Simulation summary

MACE-MPA-0 (machine-learned potential) run on MgCd2ZnTe3Se [P1] finished: G_Hill = 14.80 GPa, E_Hill = 39.36 GPa, Γ-point frequency of the computational cell's topmost phonon branch = 252.0 cm-1, alloy formation enthalpy from the I-4 parent compounds MgCd2ZnTe4 and MgCd2ZnSe4 = 5.807 meV per atom, polycrystalline Poisson's ratio ν (Hill average) = 0.330, longitudinal wave speed cL in a polycrystal = 3.430 km/s
PET-MAD-S 1.6 (machine-learned potential) run on Na2Bi2S3Te [Cm] finished: G_Hill = 21.99 GPa, E_Hill = 54.51 GPa, polycrystalline Poisson's ratio ν (Hill average) = 0.240, longitudinal wave speed cL in a polycrystal = 3.427 km/s, polycrystalline transverse sound velocity = 2.005 km/s, Debye temperature from elastic constants = 223.2 K
GGA-PBE run on zirconium orthosilicate [Cmmm, no. 65] finished: G_Hill = 121.1 GPa, E_Hill = 309.2 GPa; vs experiment: ZrSiO4 (I41/amd): shear modulus 109.3 GPa (single crystal, 295 K, Voigt-Reuss-Hill average of measured adiabatic elastic constants); ZrSiO4 (zircon, I41/amd): Young's modulus 165 GPa (ceramic, 298 K)
GGA-PBEsol run on PdPtTe4 [P2_1/c, no. 14] finished: G_Hill = 28.06 GPa, E_Hill = 76.82 GPa, polycrystalline Poisson's ratio ν (Hill average) = 0.369, longitudinal wave speed cL in a polycrystal = 3.781 km/s, polycrystalline transverse sound velocity = 1.723 km/s, Debye temperature from elastic constants = 201.1 K
optB88-vdW run on CdAsSe3 [R-3, no. 148] finished: G_Hill = 15.96 GPa, E_Hill = 41.23 GPa, c11 = 75.74 GPa, c12 = 29.55 GPa, c13 = 18.19 GPa, c33 = 36.98 GPa
GGA-PBE run on zinc-blende GaAs [F-43m] finished: G_Hill = 40.30 GPa, E_Hill = 99.11 GPa, c11 = 99.15 GPa, c12 = 42.07 GPa, c44 = 50.78 GPa, polycrystalline Poisson's ratio ν (Hill average) = 0.230; vs experiment: shear modulus 46.6 GPa, Young's modulus 117 GPa, C11 120 GPa, C12 53.72 GPa (β-ZnS type, single crystal, 298 K), C44 59.4 GPa (at room temperature, on a single crystal), Poisson's ratio 0.24
PET-OMAD-S (machine-learned potential) run on V2NbTaO10 [P1, no. 1] finished: G_Hill = 35.42 GPa, E_Hill = 97.87 GPa, Γ-point frequency of the computational cell's topmost phonon branch = 1025 cm-1, alloy formation enthalpy from the Cm parent compounds NbVO5 and TaVO5 = 1.988 meV per atom
r²SCAN run on ordered Ge0.375Si0.625 [Amm2, no. 38] finished: G_Hill = 64.86 GPa, E_Hill = 156.2 GPa, polycrystalline Poisson's ratio ν (Hill average) = 0.204, Vickers hardness predicted by an empirical model = 9.793 GPa, longitudinal wave speed cL in a polycrystal = 7.021 km/s, polycrystalline transverse sound velocity = 4.280 km/s
PET-MAD-S 1.6 (machine-learned potential) run on NbTa3As4P4 [Cm, no. 8] finished: G_Hill = 87.63 GPa, E_Hill = 215.2 GPa, Γ-point frequency of the computational cell's topmost phonon branch = 379.0 cm-1, alloy formation enthalpy from the Cm parent compounds NbAsP and TaAsP = 3.533 meV per atom
MACE-MPA-0 (machine-learned potential) run on NiAlCu12Ti2 [Fmm2, no. 42] finished: G_Hill = 47.45 GPa, E_Hill = 127.7 GPa, Γ-point frequency of the computational cell's topmost phonon branch = 273.9 cm-1, alloy formation enthalpy from the Pmm2 parent compounds TiCu6Al and TiCu6Ni = -0.041 meV per atom, polycrystalline Poisson's ratio ν (Hill average) = 0.346, longitudinal wave speed cL in a polycrystal = 5.084 km/s
PET-OMat-S (machine-learned potential) run on IrRh2Co [Pmm2, no. 25] finished: G_Hill = 112.4 GPa, E_Hill = 288.3 GPa, Γ-point frequency of the computational cell's topmost phonon branch = 234.3 cm-1, alloy formation enthalpy from the Pmm2 parent compounds Co3Ir and Rh3Ir = 1.135 meV per atom
MACE-MPA-0 (machine-learned potential) run on zinc metastannate [R32, no. 155] finished: G_Hill = 49.79 GPa, E_Hill = 135.1 GPa, c11 = 246.5 GPa, c12 = 141.6 GPa, c13 = 101.0 GPa, c33 = 238.2 GPa
GGA-PBE run on BaCa2NSb [P4/mmm] finished: G_Hill = 36.18 GPa, E_Hill = 86.63 GPa, c11 = 97.43 GPa, c12 = 39.03 GPa, c13 = 16.76 GPa
GGA-PBEsol run on CdZnO2 [R3m] (remark: doubtful) finished: G_Hill = 23.33 GPa, E_Hill = 65.66 GPa, c11 = 151.2 GPa, c12 = 90.39 GPa, c13 = 94.50 GPa, c33 = 212.6 GPa
MACE-MPA-0 (machine-learned potential) run on AlInGa2Sb4 [Pm] finished: G_Hill = 23.22 GPa, E_Hill = 59.93 GPa, Γ-point frequency of the computational cell's topmost phonon branch = 280.2 cm-1, alloy formation enthalpy from the Pmn21 parent compounds InGaSb2 and AlGaSb2 = 2.251 meV per atom, polycrystalline Poisson's ratio ν (Hill average) = 0.290, Vickers hardness predicted by an empirical model = 3.507 GPa
MACE-MPA-0 (machine-learned potential) run on Co4V2TiZrSi4 [Pm, no. 6] finished: G_Hill = 85.42 GPa, E_Hill = 222.8 GPa, Γ-point frequency of the computational cell's topmost phonon branch = 413.1 cm-1, alloy formation enthalpy from the Pmn21 parent compounds TiVCo2Si2 and ZrVCo2Si2 = -0.072 meV per atom, polycrystalline Poisson's ratio ν (Hill average) = 0.304, longitudinal wave speed cL in a polycrystal = 6.980 km/s
PET-OMAD-S (machine-learned potential) run on ordered Sn0.25Si0.75S2 [C2, no. 5] finished: G_Hill = 11.41 GPa, E_Hill = 28.42 GPa, Γ-point frequency of the computational cell's topmost phonon branch = 551.0 cm-1, alloy formation enthalpy from the I-42d parent compounds SnS2 and SiS2 = -4.609 meV per atom, polycrystalline Poisson's ratio ν (Hill average) = 0.245, longitudinal wave speed cL in a polycrystal = 3.523 km/s
GGA-PBE run on NaLi2N3C3O3 [Cm] finished: G_Hill = 7.19 GPa, E_Hill = 19.15 GPa, Γ-point frequency of the computational cell's topmost phonon branch = 2250 cm-1, alloy formation enthalpy from the R3m parent compounds NaNCO and LiNCO = 5.065 meV per atom, polycrystalline Poisson's ratio ν (Hill average) = 0.332, longitudinal wave speed cL in a polycrystal = 3.993 km/s
MACE-MPA-0 (machine-learned potential) run on ReVB4 [P-6m2, no. 187] finished: G_Hill = 159.7 GPa, E_Hill = 395.5 GPa, c11 = 432.3 GPa, c12 = 166.1 GPa, c13 = 108.5 GPa, c33 = 653.5 GPa
PET-MAD-S 1.6+D3(BJ) (machine-learned potential) run on In3Al5P6As2 [C2, no. 5] finished: G_Hill = 37.74 GPa, E_Hill = 96.39 GPa, Γ-point frequency of the computational cell's topmost phonon branch = 442.5 cm-1, alloy formation enthalpy from the I212121 parent compounds In4P3As and Al4P3As = 15.35 meV per atom
GGA-PBEsol run on ZrGeSi4N8 [C2/m] finished: G_Hill = 171.2 GPa, E_Hill = 418.6 GPa, Γ-point frequency of the computational cell's topmost phonon branch = 906.9 cm-1
PET-OMAD-S (machine-learned potential) run on GaInS3 [R3c, no. 161] finished: G_Hill = 25.88 GPa, E_Hill = 70.04 GPa, c11 = 137.5 GPa, c12 = 68.69 GPa, c13 = 46.84 GPa, c33 = 120.6 GPa
SevenNet-0 (machine-learned potential) run on ordered Hf0.75Zr0.25N [Pm-3m, no. 221] finished: G_Hill = 97.06 GPa, E_Hill = 260.6 GPa, Γ-point frequency of the computational cell's topmost phonon branch = 382.7 cm-1, alloy formation enthalpy from the Fm-3m parent compounds HfN and ZrN = -1.279 meV per atom, polycrystalline Poisson's ratio ν (Hill average) = 0.342, longitudinal wave speed cL in a polycrystal = 5.815 km/s
PET-OMAD-S+D3(BJ) (machine-learned potential) run on Ga6In6TeS2Se9 [P31m, no. 157] finished: G_Hill = 18.07 GPa, E_Hill = 46.21 GPa, Γ-point frequency of the computational cell's topmost phonon branch = 307.1 cm-1